r2SCAN predicts that CaInP (P3m1, trigonal) has a theoretical density of 3.952 g/cm^3, a mean distance to the closest neighbouring atom of 2.744 Å, a unit cell dimension a of 4.055 Å, a unit-cell parameter c of 5.485 Å and an average nearest-neighbor distance at the 3-coordinate Ca site of 2.845 Å.
PET-OMat-S (machine-learned potential) gives TiCoS₂ (P3̄1m, trigonal) a shear modulus (VRH average) of 32.15 GPa, a Hill-averaged Young's modulus of 87.32 GPa, a highest zone-center phonon frequency of the computed cell of 367.7 cm⁻¹, a ν (Hill average) of 0.358, an isotropic aggregate VP of 5.498 km s⁻¹ and a polycrystalline transverse sound velocity of 2.586 km s⁻¹.
r2SCAN gives Al₄CO₄ (Cmc2₁, orthorhombic) (biaxially strained by +1% in the (001) plane, cell otherwise fixed) an energy difference ΔE with respect to the unstrained lattice of 2.577 meV/atom and a mean in-plane stress σ∥ (positive = tensile) of 3.277 GPa.
HSE06 gives NaAg3ZrSe4 (P-43m) a stiffness matrix element C44 of 8.37 GPa, a ν (Hill average) of 0.330, an isotropic aggregate VP of 2.989 km s⁻¹, a polycrystalline transverse sound velocity of 1.505 km s⁻¹ and a Debye temperature from elastic constants of 164.5 K.
LDA predicts that Cs₂HgGeSe₄ (I4̄2m, tetragonal) has a V/N of 29.8 Å^3/atom.
r2SCAN gives Y₆Pt₃Al₂Ga (C2, monoclinic) an average nearest-neighbor distance around Al (CN = 2) of 2.663 Å and an average nearest-neighbor distance around Ga (CN = 2) of 2.769 Å.
PBEsol predicts that Sc₃HfZr₂Ni₆ (C2/m, monoclinic) (biaxially strained by -1% in the (001) plane) has a lowest optical phonon frequency at Γ (imaginary shown as negative) of 22.39 cm⁻¹.
r2SCAN+D3(BJ) gives K₃H₂F (P3̄m1, trigonal) a mean high-frequency relative permittivity of 2.353, a n_avg (long-wavelength limit, mean over directions) of 1.534 and a birefringence (ne − no) of -0.012.
LDA predicts that MgCd₂Se₃ (Cc, monoclinic) has a V/N of 26.7 Å^3/atom.
HSE06 predicts that Sc₃RuAl₂ (P4/mmm, tetragonal) has a V/N of 18.2 Å^3/atom.
HSE06 predicts that Ba₃LaO₄ (C2/m, monoclinic) (biaxially strained by -4.5% in the (001) plane) has a density of electronic states g(E) within roughly 0.2 eV on either side of the Fermi level of 0.214 states/eV per atom, an energy difference ΔE with respect to the unstrained lattice of 44.26 meV/atom and a mean in-plane stress σ∥ (positive = tensile) of -8.458 GPa.
HSE06 predicts that MnIrCoGe (F-43m) (at 6 GPa) (remark: without LO-TO splitting) has a highest-frequency Γ mode without LO–TO splitting of 274 cm⁻¹.
LC-ωPBE gives Y2ZrO5 (Cmcm) a calculated band gap of 8.85 eV.
r2SCAN predicts that BaLaAgS₃ (Cmcm, orthorhombic) has an effective mass of electrons of 0.82 m_0.
MACE-MPA-0 (machine-learned potential) gives MgSnO₂ (I4mm, tetragonal) a V/N of 17.5 Å^3/atom.
HSE06+D3(BJ) predicts that 3R-WS₂ (R3m, rhombohedral) (uniaxial strain ε = +1% along [112̄0]) has a calculated band gap of 1.53 eV. In the lab, unstrained WS2 (3R, R3m) shows an optical gap of 2.07 eV.
optPBE-vdW predicts that stannite Cu₂HgSnSe₄ (I4̄2m, tetragonal) has a V/N of 26.1 Å^3/atom. As measured, Cu2HgSnSe4 (I-42m) has a volume of 24.25 Å³/atom (diffraction).
SevenNet-0 (machine-learned potential) gives RbKH2 (R3m) a lowest optical phonon frequency at Γ (imaginary shown as negative) of 57.17 cm⁻¹.
SCAN+rVV10 predicts that TiRuGe (P6₃/mmc, hexagonal) has a ΔEf of -0.69 eV/atom.
PBEsol predicts that Li₂NaInI₄ (P2/m, monoclinic) has a lowest optical phonon frequency at Γ (imaginary shown as negative) of 37.73 cm⁻¹, a mean high-frequency relative permittivity of 4.955 and a n_avg (long-wavelength limit, mean over directions) of 2.226.
HSE03 gives Zr₃InC (Pm3̄m, cubic) a bulk elastic modulus of 143 GPa.
r2SCAN gives RbLi2BiBr5Cl (P1) an effective mass of electrons of 0.93 m_0.
rVV10 predicts that NbWSSe₃ (P3m1, trigonal) has a lowest optical phonon frequency at Γ (imaginary shown as negative) of 20.94 cm⁻¹.
rSCAN predicts that WO2 (P21/c) (remark: doubtful: it includes the strain energy of another functional's geometry) has a ΔEf of -1.83 eV/atom. As measured, it has a formation enthalpy of -589.9 kJ/mol (298 K).
HSE12 gives CsHHfF₆ (P1, triclinic) a lowest optical phonon frequency at Γ (imaginary shown as negative) of 26.59 cm⁻¹.
rigid-ion Morse (force field) gives pyrochlore-type Sc₂Si₂O₇ (under 8 GPa) (remark: without LO-TO splitting) a highest-frequency Γ mode without LO–TO splitting of 972 cm⁻¹.
PBEsol gives B₄Al₂N₃P₃ (C222, orthorhombic) a lowest optical phonon frequency at Γ (imaginary shown as negative) of 181.3 cm⁻¹.
SevenNet-0 (machine-learned potential) predicts that Hf3MoN (Pm-3m) (remark: without LO-TO splitting) has a highest-frequency Γ mode without LO–TO splitting of 341 cm⁻¹.
SevenNet-0+D3(BJ) (machine-learned potential) gives CaGa2O4 (P21) a lowest optical phonon frequency at Γ (imaginary shown as negative) of 69.12 cm⁻¹.
LDA predicts that CsKZrF6 (P312) has a V/N of 21.1 Å^3/atom.
LAK predicts that fluorite-type PtIn₂ (biaxially strained by +1.2% in the (111) plane) has a density of electronic states g(E) within roughly 0.2 eV on either side of the Fermi level of 0.382 states/eV per atom, a Fermi velocity averaged over the Fermi surface of 11.36 10⁵ m/s, an energy difference ΔE with respect to the unstrained lattice of 1.738 meV/atom and a mean in-plane stress σ∥ (positive = tensile) of 1.368 GPa.
HSE06 gives MgAg₂Al₂ (C2/m, monoclinic) (under 3 GPa) a calculated band gap of 0.00 eV.